{"compound": "ZnHfN2", "space_group": "I-42d", "method": "r²SCAN", "remark": "without LO-TO splitting", "top zone-centre optical mode [cm-1]": 753}
{"compound": "HgHfCl6", "space_group": "R-3", "system": "+4.5% strain along [0001], no Poisson relaxation", "method": "r²SCAN", "remark": "without LO-TO splitting", "top zone-centre optical mode [cm-1]": 332}
{"compound": "BAl3P3As", "space_group": "Pmm2", "method": "GGA-PBEsol", "remark": "without LO-TO splitting", "top zone-centre optical mode [cm-1]": 620}
{"compound": "Ge2Sn2S3Se", "space_group": "R3m", "system": "+3.38% shear strain between [1-100] and [0001]", "method": "r²SCAN", "remark": "doubtful: it relaxed to a cell whose proportions differ from the given one's by over 8%; without LO-TO splitting", "top zone-centre optical mode [cm-1]": 266}
{"compound": "In5AlP5As", "space_group": "P3m1", "method": "r²SCAN", "remark": "without LO-TO splitting", "top zone-centre optical mode [cm-1]": 438}
{"compound": "MgTiO3 (magnesium titanate)", "space_group": "Cmc2_1", "method": "r²SCAN", "remark": "without LO-TO splitting", "top zone-centre optical mode [cm-1]": 755, "experiment": "MgTiO3 (R-3): highest zone-centre phonon 714 cm⁻¹ (powder, 293 K, Raman spectroscopy)"}
{"compound": "BaSrO4", "space_group": "Cmmm", "method": "r²SCAN+D4", "remark": "without LO-TO splitting", "top zone-centre optical mode [cm-1]": 931}
{"compound": "Co2Si", "space_group": "Fm-3m", "system": "+2% biaxial strain in the (001) plane, other dimensions held", "method": "r²SCAN", "remark": "without LO-TO splitting", "top zone-centre optical mode [cm-1]": 405}
{"compound": "tetragonal perovskite potassium niobate", "system": "uniaxial strain ∥ [001]: -4.5%", "method": "r²SCAN", "remark": "doubtful: two programs disagree under PBEsol; without LO-TO splitting", "top zone-centre optical mode [cm-1]": 533, "experiment": "unstrained KNbO3 (orthorhombic perovskite, Amm2): highest zone-centre phonon 600 cm⁻¹ (ceramic, 300 K, Raman)"}
{"compound": "antiperovskite La3InO", "space_group": "Pm-3m", "method": "r²SCAN", "remark": "without LO-TO splitting", "top zone-centre optical mode [cm-1]": 331}
{"compound": "TaNbRu6", "space_group": "P4/mmm", "method": "GGA-PBEsol", "remark": "without LO-TO splitting", "top zone-centre optical mode [cm-1]": 209}
{"compound": "In2BiSbSe4", "space_group": "P2/m", "system": "+1.6% biaxial strain in the (001) plane", "method": "r²SCAN", "remark": "without LO-TO splitting", "top zone-centre optical mode [cm-1]": 133}
{"compound": "Sc2C (discandium carbide)", "space_group": "P-3m1", "system": "-0.5% biaxial strain parallel to (0001)", "method": "PET-OMat-S (machine-learned potential)", "remark": "without LO-TO splitting", "top zone-centre optical mode [cm-1]": 458}
{"compound": "As4Se3", "space_group": "R-3m", "method": "vdW-DF3-opt1", "remark": "without LO-TO splitting", "top zone-centre optical mode [cm-1]": 262}
{"compound": "HfVPd2Si4", "space_group": "P4/mmm", "method": "PET-MAD-S 1.6 (machine-learned potential)", "remark": "without LO-TO splitting", "top zone-centre optical mode [cm-1]": 318}
{"compound": "LiTlI2", "space_group": "Cmcm", "method": "SevenNet-l3i5 (machine-learned potential)", "remark": "without LO-TO splitting", "top zone-centre optical mode [cm-1]": 286}
{"compound": "W2RuPt", "space_group": "I4/mmm", "method": "SevenNet-l3i5 (machine-learned potential)", "remark": "without LO-TO splitting", "top zone-centre optical mode [cm-1]": 190}
{"compound": "BaTa2F6", "space_group": "P-31m", "method": "GGA-PBEsol", "remark": "without LO-TO splitting", "top zone-centre optical mode [cm-1]": 498}
{"compound": "KAg2YCl6", "space_group": "R-3", "method": "r²SCAN", "remark": "without LO-TO splitting", "top zone-centre optical mode [cm-1]": 254}
{"compound": "SNF", "space_group": "P-42_1c", "system": "at 2 GPa", "method": "rVV10", "remark": "without LO-TO splitting", "top zone-centre optical mode [cm-1]": 1099}
{"compound": "La2Pd2O5", "space_group": "P4_2/m", "system": "applied [001]–[110] shear of +3%", "method": "r²SCAN", "remark": "without LO-TO splitting", "top zone-centre optical mode [cm-1]": 564}
{"compound": "Mg2Cd3Se5", "space_group": "I-4m2", "method": "r²SCAN", "remark": "without LO-TO splitting", "top zone-centre optical mode [cm-1]": 316}
{"compound": "AgRhO2", "space_group": "P6_3/mmc", "method": "r²SCAN", "remark": "without LO-TO splitting", "top zone-centre optical mode [cm-1]": 622}
{"compound": "Li2SiF6 (lithium hexafluorosilicate)", "space_group": "P-31m", "system": "constrained to the Li2TiF6 lattice", "method": "r²SCAN", "remark": "without LO-TO splitting", "top zone-centre optical mode [cm-1]": 679}